Computed values

## scandium bismuth oxide (ScBiO3) [Cc], pressurized to 2.5 GPa
PBEsol results
unit-cell edge length a: 9.742 angstrom
unit cell dimension b: 5.706 angstrom
c lattice constant: 9.959 angstrom
ρ: 7.627 g/cm^3
mean NN distance: 2.096 angstrom
minimum first-shell distance around Sc: 2.063 angstrom

## Al8PAs3Sb4 [C2], under uniaxial strain of +0.75% in the [010] direction
r2SCAN results
unit-cell edge length a: 8.334 angstrom
unit cell dimension b: 11.83 angstrom
c lattice constant: 8.339 angstrom
ρ: 3.871 g/cm^3
mean NN distance: 2.497 angstrom
minimum first-shell distance around Sb: 2.651 angstrom

## potassium barium iridium oxide (K2BaIrO4) [I-4m2]
HSE06 results
unit-cell edge length a: 6.327 angstrom
c lattice constant: 7.105 angstrom
ρ: 5.509 g/cm^3
mean NN distance: 2.230 angstrom

## Sr-Mg-Ag-Ga compound Sr2MgAg4Ga3 [P-4m2]
r2SCAN results
unit-cell edge length a: 4.468 angstrom
c lattice constant: 11.22 angstrom
ρ: 6.229 g/cm^3
mean NN distance: 2.806 angstrom

## Cs2TlAlCl6 [Fm-3m], +1.5% biaxial strain in the (111) plane
HSE06 results
unit-cell edge length a: 10.89 angstrom
ρ: 3.650 g/cm^3
mean NN distance: 2.701 angstrom
minimum first-shell distance around Cl: 2.339 angstrom
longest Cl bond length in the first coordination shell: 2.339 angstrom
(111) out-of-plane strain: -1.707 %

## Ta4MoRuC2N4 [Cm], (001)-plane biaxial strain: +0.5%
r2SCAN results
unit-cell edge length a: 10.28 angstrom
unit cell dimension b: 5.842 angstrom
c lattice constant: 5.371 angstrom
ρ: 11.93 g/cm^3
mean NN distance: 2.046 angstrom
minimum first-shell distance around Ru: 2.040 angstrom

## barium calcium oxide (BaCa5O6) [C2/m], (001)-plane biaxial strain: +3%
HSE06 results
unit-cell edge length a: 6.245 angstrom
unit cell dimension b: 10.83 angstrom
c lattice constant: 5.962 angstrom
ρ: 3.812 g/cm^3
mean NN distance: 2.389 angstrom
minimum first-shell distance around Ca: 2.339 angstrom

## ZrTiSe4 [P2/m]
r2SCAN+D3(BJ) results
unit-cell edge length a: 6.089 angstrom
unit cell dimension b: 3.669 angstrom
c lattice constant: 6.359 angstrom
ρ: 5.317 g/cm^3
mean NN distance: 2.589 angstrom
conventional unit cell angle β: 90.05 degrees

## Ba-Au compound BaAu5 [P6/mmm]
r2SCAN results
unit-cell edge length a: 5.817 angstrom
c lattice constant: 4.558 angstrom
ρ: 13.95 g/cm^3
mean NN distance: 2.919 angstrom
lab value: a = 5.69, c = 4.54 Å (CaZn5 type)

## molybdenum tantalum sulfide (MoTaS4) [P-6m2], under uniaxial strain of -0.5% in the [0001] direction
r2SCAN+rVV10 results
unit-cell edge length a: 3.254 angstrom
c lattice constant: 12.27 angstrom
ρ: 5.980 g/cm^3
mean NN distance: 2.437 angstrom
minimum first-shell distance around Mo: 2.422 angstrom
longest Mo bond length in the first coordination shell: 2.422 angstrom

## strontium copper manganese germanide (SrCuMnGe2) [I-4m2], under uniaxial strain of +2% in the [001] direction
PBEsol results
unit-cell edge length a: 4.183 angstrom
c lattice constant: 10.65 angstrom
ρ: 6.264 g/cm^3
mean NN distance: 2.622 angstrom
minimum first-shell distance around Mn: 2.464 angstrom
longest Mn bond length in the first coordination shell: 2.464 angstrom

## Ni-Pt-Cu-Al compound NiPtCuAl3 [Pmm2]
r2SCAN results
unit-cell edge length a: 4.206 angstrom
unit cell dimension b: 4.212 angstrom
c lattice constant: 5.400 angstrom
ρ: 6.913 g/cm^3
mean NN distance: 2.464 angstrom
minimum first-shell distance around Al: 2.476 angstrom

## iron germanide (Fe5Ge2) [Ibam], (001)-plane biaxial strain: -2%
PBEsol results
unit-cell edge length a: 5.549 angstrom
unit cell dimension b: 10.91 angstrom
c lattice constant: 5.388 angstrom
ρ: 8.641 g/cm^3
mean NN distance: 2.407 angstrom
minimum first-shell distance around Fe: 2.399 angstrom

## Pt3Se [Cmcm], at 12 GPa
r2SCAN results
unit-cell edge length a: 8.703 angstrom
unit cell dimension b: 5.252 angstrom
c lattice constant: 5.508 angstrom
ρ: 17.52 g/cm^3
mean NN distance: 2.506 angstrom
minimum first-shell distance around Se: 2.472 angstrom

## Mn-Fe-Ni compound MnFeNi6 [P4/mmm]
PBEsol results
unit-cell edge length a: 3.496 angstrom
c lattice constant: 14.03 angstrom
ρ: 8.966 g/cm^3
mean NN distance: 2.461 angstrom
minimum first-shell distance around Ni: 2.449 angstrom
longest Ni bond length in the first coordination shell: 2.503 angstrom

## C15 YbPt2
r2SCAN results
unit-cell edge length a: 7.576 angstrom
ρ: 17.21 g/cm^3
mean NN distance: 2.832 angstrom
lab value: a = 7.381 Å (diffraction)